Computed values

- rock-salt RbCl [Fm-3m]: DFT (PBE) atomic volume 37.8 Å^3/atom [experiment: volume 35.60 Å³/atom (diffraction)]
- TaNb3S8 [P2/m], -0.75% equibiaxial strain in (001): GFN1-xTB (tight binding) (remark: doubtful: this method may have relaxed the cell to another structure than the given one) atomic volume 16.2 Å^3/atom
- Pt5S4 [P2_1/c]: DFT (r2SCAN) atomic volume 16.9 Å^3/atom
- W2GeSi3 [Pm], +1.5% uniaxial strain along [001]: SevenNet-l3i5 (machine-learned potential) atomic volume 14.2 Å^3/atom
- Cd2SSe [I2_12_12_1], -2% equibiaxial strain in (001): DFT (r2SCAN) atomic volume 26.8 Å^3/atom
- Fe2Co7Ni [P3m1], +1.5% biaxial strain in the (0001) plane: SevenNet-l3i5 (machine-learned potential) atomic volume 10.5 Å^3/atom
- Pt2Sn [P63/mmc], at 10 GPa: PET-OMat-S (machine-learned potential) atomic volume 16.6 Å^3/atom
- PbHf3C3Sn [P3m1], at p = 6 GPa: DFT (PBEsol) atomic volume 17.7 Å^3/atom
- CuPt-ordered In2PAs, +1% strain applied along the [0001] axis: DFT-LDA atomic volume 26.4 Å^3/atom
- AuIn4 [Ccce]: MACE-MPA-0 (machine-learned potential) atomic volume 25.7 Å^3/atom
- AuCdSn8 [C222]: DFT (PBEsol) atomic volume 25.7 Å^3/atom
- MnFeAlAs [P2_1]: PET-OMat-S (machine-learned potential) atomic volume 13.1 Å^3/atom
- MnFeGaO4 [Imma]: PBE+U atomic volume 11.4 Å^3/atom
- AuFe [R-3m]: DFT-LDA atomic volume 14.3 Å^3/atom
- Al2Mo [Fm-3m]: PET-OMat-S (machine-learned potential) atomic volume 18.7 Å^3/atom
- WMo7N8 [P-6m2], -2% strain applied along the [1-100] axis: DFT (PBEsol) atomic volume 9.7 Å^3/atom
- rock-salt InSb: DFT-LDA atomic volume 26.4 Å^3/atom [experiment: InSb (F-43m): volume 34.12 Å³/atom (diffraction)]
- ScAlN2 [R-3m], +0.5% biaxial strain in the (10-10) plane: rev-vdW-DF2 atomic volume 10.0 Å^3/atom
- TaTiCN [P4/mmm]: DFT (PBE) atomic volume 10.5 Å^3/atom
- marcasite-type NiSb2: DFT (PBEsol) atomic volume 20.6 Å^3/atom [experiment: volume 20.95 Å³/atom (diffraction)]
- chalcopyrite MgSiP2: PW91 atomic volume 21.6 Å^3/atom [experiment: volume 20.65 Å³/atom (diffraction)]
- t-Se, at p = 2 GPa: PBE+D3 atomic volume 24.3 Å^3/atom [experiment: Se (P3121) at ambient pressure: volume 27.26 Å³/atom (diffraction)]
- D022 TiAl3 [I4/mmm], -0.8% strain applied along the [110] axis: DFT (PBE) atomic volume 15.8 Å^3/atom
- Li8VO6 [R-3], +1% equibiaxial strain in (0001): SevenNet-0 (machine-learned potential) atomic volume 8.6 Å^3/atom